Ir5RhSi4 [C2/m], (001)-plane biaxial strain: +2.4% | PBEsol (remark: without LO-TO splitting) | ω_max(Γ): 448 cm^-1
B20 NiSi [P213], under uniaxial strain of +2.4% in the [001] direction, other dimensions fixed | PET-MAD-S 1.6 (machine-learned potential) (remark: without LO-TO splitting) | ω_max(Γ): 372 cm^-1; vs lab value: NiSi (Pnma): highest zone-centre phonon = 398 cm⁻¹ (film, Raman scattering at room temperature)
B4P2AsSb [Pmm2] | r2SCAN | electron band mass: 0.30 m_0
orthorhombic MgSiN2 [Pna21], +1.2% uniaxial strain along [100] | TASK | calculated minimum direct band gap: 6.281 eV; vs lab value: MgSiN2 (Pna21): smallest direct gap = 6.35 eV (film, optical transmittance)
CdCu4 [I4/m] | PBEsol | DOS within ~0.2 eV of EF: 0.288 states/eV per atom
Hf2V3Ni [R-3m] | PET-OMat-S (machine-learned potential) | formation energy from the elements: -0.17 eV/atom
MgZn5S3Se3 [P3m1] | LDA | calculated VBM–CBM gap: 1.43 eV
BaLaN4 [C2] | PBEsol | bulk resistivity at room temperature: 22.0 μΩ-cm
Cs2RbKCl4 [P2/m] | r2SCAN (remark: doubtful) | hole conductivity effective mass (directional harmonic mean): 2.084 m_0
Cs2SrZnBr6 [Fm-3m] | MS0 | V/N: 35.9 Å3/atom
CoPtW2P4 [P-3m1] | PBEsol | C33: 417.9 GPa | C44: 144.2 GPa | VRH Poisson's ratio: 0.300 | polycrystalline longitudinal sound velocity: 5.817 km s⁻¹ | isotropic aggregate VS: 3.111 km s⁻¹ | Debye temperature ΘD from the average sound velocity: 431.0 K
Ti2CuPd5 [I4/mmm], (001)-plane biaxial strain: -3.6% | PBEsol (remark: doubtful: two programs disagree under PBEsol) | DOS within ~0.2 eV of EF: 1.030 states/eV per atom
NdRuSi3 [I4mm] | PBEsol | formation energy from the elements: -0.75 eV/atom
Zn2SnSe4 [I-4] | HSE06 | calculated minimum direct band gap: 1.796 eV
Sc2NiAs [Amm2], -3% biaxial strain in the (001) plane | r2SCAN (remark: without LO-TO splitting) | ω_max(Γ): 288 cm^-1
KNaCu2Se2 [P-3m1] | LDA | formation energy from the elements: -0.63 eV/atom
thortveitite (Sc2Si2O7) [C2/m] | vdW-DF-C09 (remark: doubtful: it includes the strain energy of another functional's geometry) | formation energy from the elements: -3.34 eV/atom
Fe2CoSn [F-43m] | AM05 | V/N: 12.7 Å3/atom
Na2NiO2 [R-3m] | r2SCAN | lowest optical phonon frequency at Γ (imaginary shown as negative): 57.65 cm^-1
La3LuAu4O4 [I4mm] | r2SCAN | calculated minimum direct band gap: 0.254 eV
Sn4Se3S3 [P2/m] | r2SCAN+D3(BJ) | average distance from Se to its 3 nearest neighbors: 2.770 Å | average distance from S to its 3 nearest neighbors: 2.692 Å
CrSi2 [I4/mmm] | PBEsol | DOS within ~0.2 eV of EF: 0.104 states/eV per atom
K2YRuO6 [Fm-3m] | PET-OMAD-S (machine-learned potential) | VRH shear modulus G: 63.94 GPa | Hill-averaged Young's modulus: 162.9 GPa | C11: 271.0 GPa | C12: 44.52 GPa | C44: 42.76 GPa | VRH Poisson's ratio: 0.274
Hf5Ni3 [P4/mmm] | WC | DOS within ~0.2 eV of EF: 0.899 states/eV per atom
Cs2K2Mg4SbAs3 [I4mm] | ωB97X | V/N: 31.1 Å3/atom
B-type Y2O3, under uniaxial strain of +2.25% in the [100] direction, other dimensions fixed | DD-RSH-CAM | calculated minimum direct band gap: 7.229 eV; vs lab value: unstrained Y2O3 (Ia-3): band gap = 5.6 eV (approximate value)
AlBN2 [P-4m2] | r2SCAN | lowest optical phonon frequency at Γ (imaginary shown as negative): 446.0 cm^-1 | isotropic average of the lattice thermal conductivity tensor at 300 K: 98.70 W/(m·K) | κL perpendicular to c at 300 K: 105.2 W/(m·K) | average lattice thermal conductivity of the isotopically pure crystal at 300 K: 101.3 W/(m·K)
Nb2Fe [P-3m1] | MACE-MPA-0 (machine-learned potential) | C44: 55.74 GPa | VRH Poisson's ratio: 0.379 | polycrystalline longitudinal sound velocity: 5.605 km s⁻¹ | isotropic aggregate VS: 2.477 km s⁻¹ | Debye temperature ΘD from the average sound velocity: 331.6 K
MgHgSe2 [C2/m] | PET-MAD-S 1.6 (machine-learned potential) | V/N: 25.9 Å3/atom
CsCuC2 [P42/mmc], +1.5% [110] uniaxial strain | r2SCAN+D3(BJ) | V/N: 27.4 Å3/atom
ZrHgSe2 [R3m] | r2SCAN | formation energy from the elements: -1.16 eV/atom
LaGa2Ge2 [P-3m1] | PBEsol | DOS within ~0.2 eV of EF: 0.391 states/eV per atom | free-carrier plasma energy averaged over all directions: 4.202 eV | ωp (basal plane): 4.824 eV | ħω_p,c: 2.534 eV | direction-averaged ρλ: 18.82 10⁻¹⁶ Ω m² | ρλ perpendicular to the c-axis: 14.85 10⁻¹⁶ Ω m²